Simulation summary

* W2CuAl5 (space group P4/mmm), +0.8% uniaxial strain along [100]: PBEsol calculated energy gap 0.00 eV
* trigonal SSeZr (space group P3m1): optB88-vdW C33 40.70 GPa, C44 10.96 GPa, isotropic Poisson ratio (VRH) 0.231
* trigonal ordered MoS1.5Se0.5 (space group P3m1): PBE (remark: doubtful: it includes the strain energy of another functional's geometry) enthalpy of formation -0.81 eV atom⁻¹
* tetragonal CdNi2O4 (space group I41/amd): PBEsol enthalpy of formation -0.91 eV atom⁻¹
* tetragonal ordered InP0.5As0.5 (space group P-4m2), biaxial ε_∥ = +2.25%, (001) plane: LDA elastic strain energy 6.393 meV/atom, mean biaxial stress (tension positive) 1.740 GPa
* monoclinic MgPb3S2Se2 (space group Cm): PBEsol average of the 4 shortest interatomic distances from the Pb site 2.953 Å
* CuCo7 (space group P4/mmm): PBEsol cell volume per atom 10.5 Å3/atom
* rhombohedral KS2Sb (space group R-3m): PW91 (remark: doubtful) directional harmonic mean hole mass ⟨1/m_h*⟩⁻¹ 1.447 m0
* tetragonal N3Ti2Zr (space group I4/mmm): PBEsol softest optical mode frequency at q = 0 (negative if unstable) 189.1 1/cm
* trigonal PtS3SeSn (space group P3m1), biaxial ε_∥ = +1.6%, (0001) plane: PBE+D3(BJ) elastic strain energy 5.464 meV/atom, mean biaxial stress (tension positive) 2.661 GPa
* PtPdCo4 (space group R-3m): WC total magnetic moment per atom 1.35 μB/atom
* CuAu-ordered CuInTe2 (space group P-4m2): PET-OMAD-S (machine-learned potential) cell volume per atom 29.8 Å3/atom; vs experiment: CuInTe2 (I-42d): volume 29.33 Å³/atom (diffraction)
* hexagonal ordered Mo0.5W0.5N (space group P-6m2), P-6m2 configuration, 25% heteroatomic pairs: WC (remark: doubtful: it includes the strain energy of another functional's geometry) total energy with respect to the P-6m2 configuration with 8% unlike-atom pairs -11.94 meV/atom
* monoclinic AlCl2NbSb2 (space group P2/m): PBE+D3(BJ) enthalpy of formation -0.39 eV atom⁻¹
* hexagonal BrFMg (space group P63/mmc), ε = +2.4% along [1-100], all other strain components zero: LAK electron band mass 0.39 m0
* orthorhombic Al2PtTi (space group Pmc21): PBEsol cell volume per atom 15.1 Å3/atom